Computed values

| Compound | Symmetry | Case | Method | Remark | Volume [Å³/atom] | measured |
|---|---|---|---|---|---|---|
| β-quartz SiO2 | - | uniaxial strain ε = +1% along [0001] | PET-OMat-S (machine-learned potential) | - | 14.0 | unstrained SiO2 (P6222): volume = 13.23 Å³/atom (diffraction) |
| TaMo2GeSi5 | Cm, monoclinic | - | MACE-MPA-0 (machine-learned potential) | - | 14.1 | - |
| La2ScRuO6 | P4/mmm, tetragonal | at a pressure of 1.5 GPa | MACE-MPA-0 (machine-learned potential) | - | 12.9 | - |
| ilmenite CdSnO3 | R-3 | - | PBEsol | - | 13.1 | - |
| matlockite-type BiOCl | - | - | r²SCAN+rVV10 | - | 18.5 | volume = 18.59 Å³/atom (diffraction) |
| PtPd4CoSi3 | Pm, monoclinic | - | PBEsol | - | 13.6 | - |
| Zr2WMoS8 | Pm, monoclinic | - | PBE+D3(BJ) | - | 19.0 | - |
| ordered CdSe0.5S0.5 | P-4m2, tetragonal | under biaxial strain of -0.75% in the (001) plane | SevenNet-0 (machine-learned potential) | - | 27.9 | - |
| NbSi3C2Ge2 | Cmm2 | - | r2SCAN | - | 15.6 | - |
| BaLuO2I | Cmcm, orthorhombic | - | PBEsol | - | 23.9 | - |
| AuCu3-type ScIn3 | Pm-3m | +1% biaxial strain in the (001) plane | PET-MAD-S 1.6 (machine-learned potential) | - | 22.8 | unstrained ScIn3 (Pm-3m): volume = 22.18 Å³/atom (diffraction) |
| ordered WS1.5Te0.5 | Imm2, orthorhombic | - | rev-vdW-DF2 | - | 20.4 | - |
| ordered Si0.5Ge2.5N4 | Pm, monoclinic | - | PBE | - | 12.4 | - |
| ordered In0.5Ga1.5O3 | R3, rhombohedral | - | PET-MAD-S 1.6+D3(BJ) (machine-learned potential) | - | 10.3 | - |
| Li2MnF4 | Cmmm, orthorhombic | under biaxial strain of +1% in the (001) plane | MACE-MPA-0 (machine-learned potential) | - | 12.4 | - |
| ordered Hf0.25Zr0.75Se2 | P-43m, cubic | - | MACE-MPA-0 (machine-learned potential) | - | 24.3 | - |
| full-Heusler Co2FeAl | - | - | PBEsol | - | 11.2 | - |
| ordered W0.5Mo0.5N | P3m1, trigonal | under biaxial strain of +2% in the (0001) plane | PBEsol | - | 10.2 | - |
| ordered Hf0.25Ti0.75O2 | C2/m, monoclinic | under biaxial strain of +2% in the (100) plane | PBEsol | - | 11.1 | - |
| tetragonal PbTiO3 | P4mm | +1.2% uniaxial strain along [001] | PBEsol | doubtful: it relaxed to a cell whose proportions differ from the given one's by over 8% | 12.8 | unstrained PbTiO3 (P4mm): volume = 12.63 Å³/atom (diffraction) |
| SrZrPt4 | F-43m, cubic | - | PBEsol | - | 18.2 | - |
| K2TaSbO6 | Fm-3m, cubic | at a pressure of 9 GPa | r2SCAN | - | 12.1 | - |
| Ti2N2O | Cc, monoclinic | under biaxial strain of -3.6% in the (001) plane | PBE | - | 10.2 | - |
| SnS2 | I-42d, tetragonal | - | PBE+D3 | - | 27.3 | - |
| HgZn3Se2Te2 | Pmm2, orthorhombic | uniaxial strain ε = +0.5% along [100] | Stillinger-Weber (force field) | - | 26.8 | - |
| ZnMn2Se4 | Fd-3m, cubic | - | MACE-MPA-0 (machine-learned potential) | - | 21.8 | - |
| CsCdBr3 | P63/mmc, hexagonal | - | PBEsol | - | 33.7 | CsCdBr3 (P63mc): volume = 34.87 Å³/atom (293 K, diffraction) |
| fluorite-type CoSi2 | - | - | RPBE | - | 13.1 | volume = 12.87 Å³/atom (diffraction) |
| Li2CdPb | Fm-3m | - | PBE | - | 19.9 | volume = 18.71 Å³/atom (diffraction) |
| KFeCl3 | Pnma, orthorhombic | under biaxial strain of -0.75% in the (010) plane | PBEsol | - | 22.1 | unstrained KFeCl3 (Pnma): volume = 23.71 Å³/atom (diffraction) |
| ScAuGe | P63mc, hexagonal | under biaxial strain of +2% in the (11-20) plane | r2SCAN | - | 19.1 | unstrained ScAuGe (P63mc): volume = 18.34 Å³/atom (diffraction) |
| Ag3AsSe3 | R3c, rhombohedral | under biaxial strain of -1% in the (0001) plane | PET-MAD-S 1.6 (machine-learned potential) | - | 23.9 | unstrained Ag3AsSe3 (R3c): volume = 23.06 Å³/atom (diffraction) |